Calculated properties

Compound & Space group & System & Functional & Remark & Result & experiment \\
\hline
SnSi3C4 & R3m & - & SevenNet-0 (machine-learned potential) & - & c44 2.69 GPa; Hill-averaged Poisson ratio 0.329 & - \\
hcp Ru & P63/mmc & - & GFN1-xTB (tight binding) & without LO-TO splitting & ω_max(Γ) 200 cm-1 & - \\
CoCu2Al2 & R3m & - & EAM (force field) & - & softest optical mode frequency at q = 0 (negative if unstable) 59.80 cm-1 & - \\
FeCoNi2 & No. 25 & - & vdW-DF & - & net magnetic moment μ 1.42 Bohr magnetons per atom & - \\
WMn3O8 & No. 12 & - & DFT-PBE & doubtful & volume 10.4 Å3/atom & - \\
TiPtSi2 & No. 47 & -3.6% uniaxial strain along [010] & PET-OMat-S (machine-learned potential) & - & energy difference ΔE with respect to the unstrained lattice -6.084 meV/atom; uniaxial normal stress (compression negative) 5.769 GPa & - \\
Ba3SnHf2O9 & No. 123 & - & DFT-PBEsol & - & ΔEf -3.06 eV/atom & - \\
AlInO3 & No. 167 & - & SevenNet-l3i5 (machine-learned potential) & - & incompressibility 171 GPa & - \\
GeSiC2 & No. 115 & -0.75% biaxial strain in the (001) plane & DFT-PBE & - & me* 0.31 m₀ & - \\
wurtzite AlAs & No. 186 & -3.6% uniaxial strain along [11-20], other dimensions held & DFT-PBEsol & without LO-TO splitting & ω_max(Γ) 374 cm-1 & unstrained AlAs (zinc blende, F-43m): highest zone-centre phonon 363 cm⁻¹ (Raman) \\
Au2In & No. 194 & - & DFT (LDA) & doubtful: it includes the strain energy of another functional's geometry & ΔEf -0.09 eV/atom & - \\
Ga3AlP3Sb & No. 25 & - & DFT (LDA) & doubtful & me* 0.17 m₀ & - \\
Hf2ZrCr2N5 & No. 139 & - & DFT-PBE & - & net magnetic moment μ 0.54 Bohr magnetons per atom & - \\
YCoGa9 & No. 194 & - & DFT-PBE & - & maximum local spin moment 0.000 μB & - \\
rhombohedral BaTiO3 & - & - & AM05 & - & volume 12.9 Å3/atom & volume 12.85 Å³/atom (diffraction) \\
VSe4 & C2/c & - & r2SCAN+D3(BJ) & - & d_avg (Se site to first-shell neighbours) 2.310 Å & - \\
NaAg2 & No. 227 & at 2.5 GPa & DFT-PBE & - & volume 20.5 Å3/atom & NaAg2 (Fd-3m) at ambient pressure: volume 20.72 Å³/atom (diffraction) \\
Ga3P2N & - & sheet & DFT-r2SCAN & - & electron affinity 3.39 eV & - \\
laffittite (AgHgAsS3) & - & -1.6% biaxial strain in the (010) plane & DFT-r2SCAN & - & unit-cell edge length a 6.590 Å; b-axis lattice constant 11.49 Å; lattice parameter c 7.719 Å; calculated density 5.965 g/cm3; average nearest-neighbor distance 2.341 Å; distance from sulfur to the closest atom in its first coordination shell 2.261 Å & AgHgAsS3 (Cc): a = 6.643, c = 7.732 Å (X-ray diffraction, on the paper's own axes); unstrained AgHgAsS3 (laffittite, Cc): density 6.11 g/cm³ \\
Hg3S2Se & No. 156 & at 3 GPa & PET-OMat-S (machine-learned potential) & - & G_Hill 15.44 GPa; polycrystalline Young's modulus (Hill) 42.69 GPa; c11 87.54 GPa; c12 48.80 GPa; c13 44.70 GPa; c33 93.09 GPa & - \\
cubic SrZrO3 & No. 221 & - & LAK & - & volume 14.6 Å3/atom & SrZrO3 (Pnma): volume 13.79 Å³/atom (diffraction) \\
MgZnGe2O6 & No. 146 & +1.2% uniaxial strain along [11-20] & DFT-PBEsol & - & me* 0.27 m₀ & - \\
CdZnS2 & No. 115 & - & WC & - & volume 21.8 Å3/atom & - \\
WTi2VSi4 & No. 25 & - & AM05 & doubtful: it includes the strain energy of another functional's geometry & ΔEf -0.45 eV/atom & - \\